First-principles data

DFT-PBEsol predicts that the neutral point defect Hᵢ in HfPdSi in #62 (supercell size: 24 atoms, reference: pure elements) has an E_form of 0.14 eV.
HISS predicts that iridium diphosphide(010) surface in #14 (t_film = 11.6 Å) (remark: doubtful: it includes the strain energy of another functional's geometry) has a surface energy γ of 2.10 J/m2.
SevenNet-0 (machine-learned potential) predicts that YFe₂GeP in #107 has a B0 of 116 GPa.
DFT-HSE06 gives Ba₅AgZn₄(101) surface in #123 (t_film = 11.8 Å) a calculated bandgap energy of 0.00 eV.
DFT-r2SCAN gives the (110) surface of TaNi2Ga in Fm-3m (6.3 Å film) an electron work function of 4.54 eV.
rSCAN gives In substituting for Ti in L12 TiIr3 in Pm-3m (1 in 8) an average DOS within approximately ±0.4 eV of the Fermi level of 0.742 states/eV per atom.
DFT (LDA) predicts that a (001) slab of iron(II) fluoride (approximately 10 Å thick, with Cl on the outermost F sites) has a calculated bandgap energy of 0.17 eV.
RS-DDH predicts that MgZn₃S₂TeSe in #6 has a calculated bandgap energy of 2.26 eV.
DFT-r2SCAN predicts that tetragonal SrTiO3 in I4/mcm has a volume of 12.0 Å³/atom. Experiment gives it a volume of 11.84 Å³/atom (diffraction).
DFT-PBEsol predicts that the point defect N_O (site 2 of 4) in Na₂BSO₄F₃ in #2 (12.5% N doping) has a net μ_spin per cell of 1 μB and a highest spin magnetic moment among all atomic sites of 0.478 μB.
DFT-r2SCAN gives Cs4Pb3GeSb4 in Cm an effective mass of electrons of 0.27 m_e.
DFT-r2SCAN gives Ca₂PdNi₃As₄ in #115 an average DOS within approximately ±0.4 eV of the Fermi level of 0.534 states/eV per atom.
DFT-r2SCAN gives the neutral point defect Va_Nb in Zr₂TaNbN₄ in #156 (32 atoms/cell) an average DOS within approximately ±0.4 eV of the Fermi level of 0.320 states/eV per atom.
r²SCAN+D3(BJ) gives the neutral point defect Va_Ca in Ca₂CdI₆ in #12 (27 atoms/cell) a mean radial shift ⟨Δr⟩ of the defect's first neighbours (negative if inward) of 0.017 Å and a largest host-atom relaxation distance of 0.848 Å.
PET-MAD-S 1.6 (machine-learned potential) predicts that TiIrGe in #189 has a C44 of 59.26 GPa, a Voigt-Reuss-Hill Poisson ratio ν_VRH of 0.316, a longitudinal sound velocity vl (polycrystalline) of 4.939 km/s, a transverse elastic wave velocity in the polycrystal of 2.563 km/s and an elastic Debye temperature θD of 344.7 K. Experimentally, TiIrGe (Pnma) has a Debye temperature of 399 K (polycrystal, calorimetric, T^3 term of low-temperature specific heat).
SevenNet-l3i5 (machine-learned potential) predicts that YFeB in #129 has a formation energy per atom of -0.47 eV per atom.
DFT-r2SCAN gives the (110) surface of Ti2RuAu in P4/mmm (8.6 Å film) a mean nearest-neighbour (NN) spacing of 2.608 Å, a vertical distance between the film's topmost and bottommost nuclei of 6.520 Å and a minimum interatomic distance of 2.499 Å.
OFR2 gives Hf₉BiSi₅ in #12 (dopants far apart) an average DOS within approximately ±0.4 eV of the Fermi level of 0.608 states/eV per atom.
vdW-DF-cx predicts that the (100) surface of TiIrCoGe in I-4m2 (7.7 Å film) has an electron work function of 4.12 eV.
DFT-HSE06 predicts that YbNi₂Ge₂ in #139 has an average DOS within approximately ±0.4 eV of the Fermi level of 0.513 states/eV per atom.
DFT-r2SCAN predicts that AgCu₂(11-20) surface in #164 (t_film = 6.7 Å) (remark: doubtful) has an electron work function of 4.24 eV.
MEAM (force field) gives TiCo₅ in #65 (remark: doubtful: it relaxed to a cell whose proportions differ from the given one's by over 8%) a B0 of 193 GPa.
DFT-HSE06 gives the point defect Si_Al in In₂GaAlP₄ in #121 (1 of 4 replaced) a calculated largest eigenvalue gap in the neighborhood of the Fermi level of 1.767 eV and a calculated energy of the lowest unoccupied state relative to the highest occupied state of 0.000 eV. Experiment gives undoped Al0.25Ga0.25In0.5P (alloy, F-43m) a band gap of 2.25 eV (disordered alloy, at direct-indirect crossover composition).
PBEsol+DMFT predicts that Co2ZnAl3 in P4/mmm has a largest lasting magnetic moment of any d shell in the paramagnetic regime of 0.255 μB, a largest instantaneous d-shell moment m_inst of 1.326 μB and a quasiparticle mass renormalization of 1.507.